First-principles data

[DFT-PBEsol] ReRh2 (Cmcm), -1% biaxial strain in the (010) plane (remark: without LO-TO splitting): highest Γ-point phonon frequency = 278 cm-1
[SevenNet-l3i5 (machine-learned potential)] TiNbCu4Al2 (Pmm2) (remark: without LO-TO splitting): highest Γ-point phonon frequency = 328 cm-1
[hybrid DFT (HSE06)] CoNi2IrAl4 (Pmmm) (remark: without LO-TO splitting): highest Γ-point phonon frequency = 441 cm-1
[DFT-PBEsol] ZrCuAl (P6_3/mmc) (remark: without LO-TO splitting): highest Γ-point phonon frequency = 350 cm-1
[DFT (r2SCAN)] TiCo7 (Fm-3m) (remark: doubtful; without LO-TO splitting): highest Γ-point phonon frequency = 313 cm-1
[vdW-DF2] antiperovskite Sr3PbO, under biaxial strain of -2% in the (110) plane (remark: without LO-TO splitting): highest Γ-point phonon frequency = 260 cm-1
[HSE06+D3(BJ)] HgHI (P1) (remark: without LO-TO splitting): highest Γ-point phonon frequency = 4317 cm-1
[DFT-PBEsol] NaBiTi2O6 (Pmm2) (remark: doubtful: it relaxed to a cell whose proportions differ from the given one's by over 8%; without LO-TO splitting): highest Γ-point phonon frequency = 782 cm-1
[GFN1-xTB (tight binding)] ZrMoS4 (Pmmn) (remark: doubtful: it relaxed to a cell whose proportions differ from the given one's by over 8%; without LO-TO splitting): highest Γ-point phonon frequency = 341 cm-1
[PET-MAD-S 1.6 (machine-learned potential)] CsScCdI6 (P312) (remark: without LO-TO splitting): highest Γ-point phonon frequency = 217 cm-1
[DFT (r2SCAN)] RhPt3 (P4/mmm) (remark: without LO-TO splitting): highest Γ-point phonon frequency = 205 cm-1
[hybrid DFT (HSE06)] BaScAgSe3 (Cmcm), on the lattice of BaYAgSe3 (remark: without LO-TO splitting): highest Γ-point phonon frequency = 220 cm-1
[DFT (r2SCAN)] ordered In0.5Al0.5Ge (P4/mmm) (remark: without LO-TO splitting): highest Γ-point phonon frequency = 206 cm-1
[PET-OMAD-S (machine-learned potential)] ordered Ga0.5Al0.5P0.5Sb0.5 (Pmc2_1) (remark: without LO-TO splitting): highest Γ-point phonon frequency = 420 cm-1
[DFT-PBEsol] GdRu2 (Fd-3m) (remark: not the ground state; without LO-TO splitting): highest Γ-point phonon frequency = 260 cm-1
[hybrid DFT (HSE06)] Ni3AgN (Pm-3m) (remark: without LO-TO splitting): highest Γ-point phonon frequency = 540 cm-1
[DFT (r2SCAN)] ordered Ge0.5Si0.5C (R3m) (remark: without LO-TO splitting): highest Γ-point phonon frequency = 902 cm-1
[HISS] TiOs2Sn (Fm-3m), on the lattice of TiOs2Ge (remark: without LO-TO splitting): highest Γ-point phonon frequency = 307 cm-1
[DFT (r2SCAN)] CsTaN2 (Fd-3m), lattice fixed to that of CsVN2 (remark: without LO-TO splitting): highest Γ-point phonon frequency = 1454 cm-1
[DFT (r2SCAN)] Pt8NiPd (P4/m) (remark: without LO-TO splitting): highest Γ-point phonon frequency = 197 cm-1
[DFT-PBEsol] TaW4 (I4/m) (remark: without LO-TO splitting): highest Γ-point phonon frequency = 215 cm-1
[DFT-PBEsol] LiCuGa2Se2S2 (C2) (remark: without LO-TO splitting): highest Γ-point phonon frequency = 411 cm-1
[PET-OMat-S (machine-learned potential)] W3Rh (Immm) (remark: without LO-TO splitting): highest Γ-point phonon frequency = 207 cm-1
[DFT-PBEsol] Pt4Cu (I4/mmm) (remark: without LO-TO splitting): highest Γ-point phonon frequency = 232 cm-1
[DFT (r2SCAN)] Rb2SeCl4IBr (I4mm), under biaxial strain of -1.2% in the (110) plane (remark: without LO-TO splitting): highest Γ-point phonon frequency = 266 cm-1
[DFT (r2SCAN)] K2NaBi (P6_3/mmc), -3% biaxial (0001) strain at constant perpendicular cell length (remark: without LO-TO splitting): highest Γ-point phonon frequency = 167 cm-1
[DFT (r2SCAN)] Ba3CdO4 (Cmmm), lattice fixed to that of Ba3SrO4 (remark: without LO-TO splitting): highest Γ-point phonon frequency = 412 cm-1
[hybrid DFT (HSE06)] BaSbO3 (R-3), -2.25% biaxial strain in the (11-20) plane, other dimensions held (remark: without LO-TO splitting): highest Γ-point phonon frequency = 682 cm-1; vs measured: unstrained BaSbO3 (breathing-distorted cubic perovskite, Fm-3m): highest zone-centre phonon 672 cm⁻¹ (powder, Raman scattering)
[DFT-PBEsol] ZrSiC2 (P6_3mc) (remark: without LO-TO splitting): highest Γ-point phonon frequency = 801 cm-1
[PET-OMat-S+D3(BJ) (machine-learned potential)] AgHgAlTe3 (Cm) (remark: without LO-TO splitting): highest Γ-point phonon frequency = 325 cm-1
[SevenNet-l3i5 (machine-learned potential)] HfSiO4 (I41/amd), +1.5% uniaxial strain along [001], other dimensions held (remark: without LO-TO splitting): highest Γ-point phonon frequency = 942 cm-1; vs measured: unstrained HfSiO4 (I41/amd): highest zone-centre phonon 1018 cm⁻¹ (Raman spectroscopy)
[DFT-PBEsol] Hf2ZrN (Cmmm) (remark: without LO-TO splitting): highest Γ-point phonon frequency = 633 cm-1